{"compound": "beta-hafnium nitride iodide", "system": "freestanding sheet, 2-layer slab", "method": "HSE03", "calculated smallest direct gap [eV]": 2.736}
{"compound": "Ga3 Se1 Te2", "space_group": "C2/m", "system": "freestanding sheet, thickness 1 layer", "method": "MS2", "calculated smallest direct gap [eV]": 1.708, "measured": "Ga3 Se1 Te2 (alloy, C2/m): band gap 1.78 eV (nanostructure, room-temperature photoluminescence)"}
{"compound": "InAl2PAs2", "space_group": "Cm", "system": "(010) surface, 6.1 Å film", "method": "DFT (PBEsol)", "calculated smallest direct gap [eV]": 0.727}
{"compound": "2H-WSSe", "method": "rev-vdW-DF2", "calculated smallest direct gap [eV]": 1.676, "measured": "WSSe (alloy, P63/mmc): optical gap 1.77 eV (1 layer, micro-photoluminescence peak)"}
{"compound": "titanium dioxide (TiO2)", "space_group": "Pnma", "method": "r2SCAN meta-GGA", "calculated smallest direct gap [eV]": 3.735, "measured": "TiO2 (anatase, I41/amd): smallest direct gap 3.98 eV (experiment quoted from earlier work)"}
{"compound": "θ-alumina", "space_group": "C2/m", "system": "(001) face, 10.9 Å slab", "method": "HSE06 hybrid DFT", "calculated smallest direct gap [eV]": 4.415, "measured": "bulk Al2O3 (α (sapphire), R-3c): band gap 8.8 eV"}
{"compound": "anticotunnite sodium sulfide", "system": "(001) face, 8.3 Å slab", "method": "PBE+D4", "calculated smallest direct gap [eV]": 1.883}
{"compound": "C1 Ge2 O2", "space_group": "I-4m2", "system": "freestanding sheet, 3-layer slab", "method": "PBEsol+D3(BJ)", "calculated smallest direct gap [eV]": 1.553}
{"compound": "Ga2BSbAs2", "space_group": "P3m1", "system": "(11-20) surface, 7.8 Å film", "method": "HSEsol", "calculated smallest direct gap [eV]": 1.635}
{"compound": "ordered Mg0.25Zn0.75O", "space_group": "Cm", "system": "(010) face, 4.9 Å slab", "method": "vdW-DF-cx", "calculated smallest direct gap [eV]": 2.087, "measured": "Mg0.25Zn0.75O (alloy, P63mc): band gap 3.83 eV (film, optical absorption)"}
{"compound": "ilmenite-type LiNbO3", "space_group": "R-3", "system": "(0001) surface, 4.7 Å film", "method": "DFT (PBEsol)", "calculated smallest direct gap [eV]": 4.093, "measured": "bulk LiNbO3 (R3c): smallest direct gap 3.8 eV (single crystal, optical absorption)"}
{"compound": "B1 Ga1 P2", "space_group": "P3m1", "system": "(11-20) face, 3.5 Å slab", "method": "HSE06@PBE", "calculated smallest direct gap [eV]": 2.030}
{"compound": "Ga2AlSb3", "space_group": "Imm2", "system": "(010) surface, 19.5 Å film", "method": "PBE0@PBE", "calculated smallest direct gap [eV]": 2.176}
{"compound": "magnesium metagermanate (MgGeO3)", "space_group": "C2/m", "method": "HSE06@PBE", "calculated smallest direct gap [eV]": 4.454, "measured": "MgGeO3 (Pbca): optical gap 5.68 eV (polycrystal, 295 K, diffuse reflectance)"}
{"compound": "yttrium oxide (Y2O3)", "system": "(100) slab, thickness ~11 Å, S replacing the outermost O atoms", "method": "DFT (PBEsol)", "calculated smallest direct gap [eV]": 2.212}
{"compound": "gallium(II) sulfide (GaS)", "space_group": "P6_3mc", "method": "PBE+D3(BJ)", "calculated smallest direct gap [eV]": 1.567, "measured": "GaS (phase not stated): smallest direct gap 3.05 eV (single crystal, 77 K)"}